Q: What does SCAN give for tetragonal ordered Ca₀.₅Sr₀.₅O [P4/mmm] (remark: doubtful: it includes the strain energy of another functional's geometry)?
A: The ΔEf is -3.11 eV/atom.

Experimentally, unstrained S (Fddd) has a highest zone-centre phonon of 477 cm⁻¹ (the highest of the modes with A_g symmetry, below 20 K, by vibrational spectroscopy).
Task: estimate the PET-OMAD-S+D3(BJ) (machine-learned potential) result for trigonal S [P3₂21] (+0.75% (0001) biaxial strain) (remark: without LO-TO splitting).
Answer: highest Γ-point phonon frequency 490 1/cm

Task: estimate the MACE-MPA-0 (machine-learned potential) result for tetragonal ordered Hf₀.₅Ti₀.₅Si₀.₅Ge₀.₅O₄ [I-4m2] (remark: without LO-TO splitting).
Answer: highest Γ-point phonon frequency 984 1/cm

Q: What does PET-OMat-S (machine-learned potential) give for trigonal WTiSe₂ [P-3m1]?
A: The c44 is 133.1 GPa, the Poisson's ratio (Hill) is 0.264, the longitudinal sound velocity vl (polycrystalline) is 5.149 km s⁻¹, the transverse elastic wave velocity in the polycrystal is 2.917 km s⁻¹ and the θD^el is 376.3 K.

Q: What does DFT (PBE) give for hexagonal SnAuLa [P6₃mc]?
A: The ΔEf is -0.88 eV/atom.

Task: estimate the DFT (PBEsol) result for hexagonal ordered W₀.₅Mo₀.₅O₂ [P-6m2] (-1% (0001) biaxial strain).
Answer: computed band gap 0.66 eV

Task: estimate the DFT-LDA result for trigonal TaSi₃C₄ [P3m1] (remark: doubtful: it includes the strain energy of another functional's geometry).
Answer: ΔEf -0.10 eV/atom

Q: What does PET-OMat-S (machine-learned potential) give for ErNbO4 [I-4m2] (remark: without LO-TO splitting)?
A: The highest Γ-point phonon frequency is 662 1/cm.